DFT results

According to HSE06, a (112̄0)-oriented surface of ilmenite-type magnesium metastannate (t_film = 10.6 Å) has a calculated min. direct gap of 2.871 eV.
At the HSEsol level, the (0001) surface of trigonal Te (space group P3121) (11.9 Å film) (remark: doubtful) shows a calculated min. direct gap of 0.832 eV. As measured, bulk Te (P3121) has a band gap of 0.33 eV (0 K).
At the HSE06 level, MgCO₃ (magnesium carbonate) (space group Pnma, No. 62) shows a calculated min. direct gap of 6.643 eV.
At the PBEsol level, MgZn₃O₄ (space group Imm2, No. 44) shows a calculated min. direct gap of 1.490 eV. Measurements on MgZn3O4 (alloy, P63mc) find a band gap of 3.83 eV (film, optical absorption).